DFT results

* GdFeO3-type YVO$_3$(121): r²SCAN adsorption energy of CO on a metal or metalloid ion -1.03 eV
* YRhO$_3$ in Pnma: r²SCAN magnetic moment 0.00 μB per atom
* TiMoB in Cmcm: r²SCAN density 7.04 g/cm³, energy above competing phases 3 meV/atom, cohesive energy 6.13 eV/atom, states at Fermi level 0.47 per eV per atom
* Sr$_2$HfO$_4$ in P4$_2$/ncm, scandium substituting for hafnium (Sc$_{\mathrm{Hf}}$): the study of a defect (r²SCAN, along one configuration coordinate) width of the defect's emission band at half its height, at 300 K 0.63 eV, defect's Huang-Rhys factor 21.8
* Cs$_2$CdFe(CN)$_6$ in Fm$\bar{3}$m: r²SCAN depth of the self-trapped hole's level 1.44 eV, hole self-trapping energy 0.66 eV
* Ti$_4$TaN$_4$ in I4/m, element: N: the filling of voids (the only filling that fitted) N atoms taken up per formula unit 1
* NaMgP in P4/nmm: r²SCAN density 2.04 g/cm³, energy above competing phases 5 meV/atom, cohesive energy 2.82 eV/atom
* Bi$_3$InS$_6$ in P2$_1$/m: HSE calculated least direct gap 1.81 eV, calculated band gap with spin-orbit coupling 1.41 eV
* ZrSnTe3 in Pnma: r²SCAN+rVV10 calculated band gap 0.37 eV
* BaCaSi in Pnma: HSE calculated least direct gap 0.66 eV
* La$_3$Si$_2$O(1$\bar{1}$0) in P$\bar{1}$: r²SCAN+rVV10 surface energy 0.83 J/m²
* AgCd$_2$AlSe$_4$ in I$\bar{4}$2m: HSE volume 26.9 Å³ per atom
* TiSe in P$\bar{6}$m2: r²SCAN+rVV10 volume 16.9 Å³ per atom; vs observed: TiSe (P63/mmc): volume 17.06 Å³/atom (diffraction)
* CsTaN$_2$ in I$\bar{4}$2d: r²SCAN+rVV10 magnetic moment 0.00 μB per atom
* Ti$_4$CO in R$\bar{3}$m: r²SCAN largest atomic moment 0.38 μB, magnetisation 0.00 T, size of the spin polarisation at Fermi level 0.00 %, lead of parallel spins over the best other order -15 meV per magnetic atom
* CdAs$_2$ in I4$_1$22: r²SCAN with spin-orbit coupling spin splitting at the conduction edge in r2SCAN 0.000 meV, linear coefficient of the conduction edge's spin splitting in r2SCAN 0.11 eV Å, share of Rashba's pattern in the conduction edge's spins in r2SCAN 0.00 %, share of the conduction edge's spins on one axis in r2SCAN 85 %, overall share of the conduction edge's spins on one axis in r2SCAN 85 %, valley splitting of the valence edge in r2SCAN 0.000 meV
* InSiTe$_3$ in P$\bar{3}$1m: G0W0@r²SCAN (with r²SCAN's spin-orbit coupling added) calculated least direct gap by G0W0 with spin-orbit coupling 1.32 eV, calculated excess of the least direct gap over the band gap by G0W0 with spin-orbit coupling 0.38 eV
* Cu$_2$Sn in P6$_3$/mmc: r²SCAN volume 15.6 Å³ per atom
* SrCu$_6$Ga$_6$ in Immm: r²SCAN density 7.63 g/cm³, energy above competing phases 42 meV/atom, cohesive energy 3.45 eV/atom, states at Fermi level 0.29 per eV per atom
* Ir$_3$Si$_5$ in P2$_1$/c, fluorine at an interstitial site (F$_{\mathrm{i}}$): the study of a defect (r²SCAN, against HSE06's band edges) defect's formation energy in mid-gap, under the growth that favours it 3.34 eV, interstitial's formation energy in mid-gap, from its element -0.79 eV
* MnSiB in P2$_1$/m: r²SCAN formation energy -0.22 eV per atom
* Zr2InN in P63/mmc, interstitial Ga: r²SCAN binding energy of one added Ga atom -1.78 eV, volume that one added Ga atom takes up 11.9 Å³, change of the cell's net moment with one Ga atom added 0.00 μB
* Y$_3$Ni$_2$Ga$_9$(012) in Immm, no spin: r²SCAN surface energy 1.23 J/m²
* Sc$_4$FeAl$_3$ in Im$\bar{3}$m: r²SCAN spin polarisation of the current, negative for the minority spin -14 %, lowest plasma frequency of any direction 2.88 eV, highest plasma frequency of any direction 2.88 eV, resistivity times mean free path 23.1 10⁻¹⁶ Ω m², resistivity times mean free path, along the best axis 23.1 10⁻¹⁶ Ω m², resistivity times mean free path, along the worst axis 23.1 10⁻¹⁶ Ω m²